Computed values

zinc-blende InP [F-43m], +3% biaxial strain in the (001) plane, other dimensions held by Vashishta (force field) (remark: without LO-TO splitting) → ω_max(Γ) 276 1/cm; vs observed: unstrained InP (zinc blende, F-43m): highest zone-centre phonon = 305 cm⁻¹ (single crystal, 300 K, Raman scattering)
KLaRu2O6 [P4/mmm] by SevenNet-l3i5 (machine-learned potential) (remark: without LO-TO splitting) → ω_max(Γ) 583 1/cm
Pb2TiSnO6 [I4mm] by MACE-MPA-0 (machine-learned potential) (remark: without LO-TO splitting) → ω_max(Γ) 777 1/cm
B6P [R-3m], -0.5% uniaxial strain along [0001] by PBE (remark: without LO-TO splitting) → ω_max(Γ) 1049 1/cm
Cl6 Pb1 Ti1 [No. 146] by PET-OMat-S+D3(BJ) (machine-learned potential) (remark: without LO-TO splitting) → ω_max(Γ) 316 1/cm
Hg1 S2 Zn1 [No. 156] by PBEsol (remark: without LO-TO splitting) → ω_max(Γ) 326 1/cm
fluorite-type LuH₂ [No. 225] by PBE (remark: without LO-TO splitting) → ω_max(Γ) 1178 1/cm; vs observed: highest zone-centre phonon = 1200 cm⁻¹ (powder, Raman spectroscopy)
alpha-quartz GeO₂ [No. 154], at a pressure of 4.5 GPa by rigid-ion Morse (force field) (remark: without LO-TO splitting) → ω_max(Γ) 1031 1/cm; vs observed: GeO2 (P3121) at ambient pressure: highest zone-centre phonon = 960 cm⁻¹ (Raman)